Compound & Symmetry & System & Method & Result & experimental value \\
\hline
rosiaite-type manganese(II) antimonate & - & Bi_Sb center, doped with 8.33% bismuth & HSE06 & calculated maximum bandgap in the neighbourhood of the Fermi energy 2.305 eV; calculated energy gap between occupied and unoccupied states 2.305 eV; net spin magnetisation per cell 30 Bohr magnetons; largest on-site spin moment 4.538 Bohr magnetons & MnSb2O6 (P321): band gap 1.78 eV (nanostructure, photoacoustic spectroscopy) \\
tetragonal Ta-Pt compound TaPt & P4/nmm & (110) surface plane, t_film = 11.8 Å & PBEsol & workfunction 4.82 eV & - \\
cubic Y-Au-Ag-In compound YAuAgIn & F-43m & - & r²SCAN & volume 20.9 Å³ per atom & - \\
tetragonal strontium gallium aluminum sulfide (SrGaAlS4) & P4/nbm & (101) surface plane, t_film = 9.2 Å & PBEsol & calculated direct gap E_g,dir 2.446 eV & - \\